Computed values

1. trigonal Cd3MgZn2O6 (space group P31m), uniaxial strain ∥ [11-20]: -1%: r²SCAN+D3(BJ)-ATM calculated direct band gap 0.753 eV
2. InBNP (space group P3m1): r²SCAN+D3(BJ)-ATM B0 140 GPa
3. Ta2WRu9 (space group P4/mmm): SevenNet-0 (machine-learned potential) mean atomic volume 14.9 Å³ per atom
4. AgAsO2 (space group C2), +0.5% uniaxial strain along [001]: DFT (PBEsol) calculated bandgap energy 2.27 eV
5. tetragonal Sr2TiSnO6 (space group P4/mmm): DFT-LDA E_f -3.09 eV/atom
6. monoclinic CoPt2NiSi4 (space group Pm): r2SCAN meta-GGA mean atomic volume 13.4 Å³ per atom
7. B1 InN: PBE+SOC (remark: doubtful: so small a gap may close between the k-points) calculated bandgap energy 0.03 eV; vs observed: InN (P63mc): band gap = 0.7 eV (approximate)
8. triclinic YTaBr7F (space group P1): PBE+D3(BJ) volumetric mass density 4.451 g/cm3, mean distance to the closest neighbouring atom 2.425 Å, lattice constant a 6.441 Å, lattice constant b 6.448 Å, cell length c 7.704 Å, mean radius of the first coordination shell around the fluorine site 1.997 Å
9. tetragonal Fe2RhNi (space group P4/mmm), uniaxial strain ∥ [001]: +1.5%: DFT (PBE) mean atomic volume 12.6 Å³ per atom
10. trigonal MgGe2WO5 (space group P3m1), at p = 0.5 GPa: DFT (PBE) (remark: doubtful) DOS within ~0.2 eV of EF 0.296 states/eV per atom
11. B3 AlP, uniaxial strain ∥ [001]: -1.5%: DFT (PBEsol) energy difference ΔE with respect to the unstrained lattice 1.180 meV per atom, uniaxial stress σ (positive in tension) -1.203 GPa
12. wurtzite CuCl (space group P63mc), uniaxial strain ∥ [1-100]: -1.6%: DFT (PBE) mean atomic volume 19.9 Å³ per atom; vs observed: unstrained CuCl (P63mc): volume = 21.25 Å³/atom (diffraction)
13. cubic Li2AgPd (space group Fm-3m): DFT-LDA (remark: doubtful) average vF 9.317 10⁵ m/s
14. Zr4SSe7, atomically thin sheet, under an in-plane biaxial strain of +1.5%: DFT (PBE) ionization potential 5.80 eV
15. tetragonal Li6O2ClI (space group P4/mmm): DFT (PBE) (remark: doubtful) me* 0.39 m₀
16. trigonal Ce2ZrSe6 (space group P-3m1): SevenNet-0 (machine-learned potential) (remark: doubtful: it relaxed to a cell whose proportions differ from the given one's by over 8%) mean atomic volume 26.4 Å³ per atom